We ran DFT (r2SCAN) on AgNiIn2 [P-6m2] and found that its theoretical E_gap is 0.00 eV. We ran hybrid DFT (HSE06) on tetragonal Ni₂YB₂C [I4/mmm] and found that its theoretical E_gap is 0.00 eV. In the lab, it shows a band gap of 0 eV (a metal, no gap). We ran DFT (r2SCAN) on orthorhombic PtNiNb₂Ge₂ [Pmc2₁] (1 + 1 superlattice) and found that its theoretical E_gap is 0.00 eV. When HfPdSi [Pnma] is calculated with DFT (PBEsol), the theoretical E_gap is 0.00 eV. When RuBC [P21/m] (2 + 2 superlattice) is calculated with revTPSS, the theoretical E_gap is 0.00 eV. We ran DSH on monoclinic ordered MgSn₀.₅Si₀.₅N₂ [Pm] (2 + 2 superlattice) and found that its theoretical E_gap is 2.87 eV. We ran DFT (PBEsol) on trigonal AuPd [P3̄m1] (3 + 3 superlattice) and found that its theoretical E_gap is 0.00 eV. When monoclinic TiHfO [P2/c] (2 + 2 superlattice) is calculated with TPSS, the theoretical E_gap is 0.00 eV.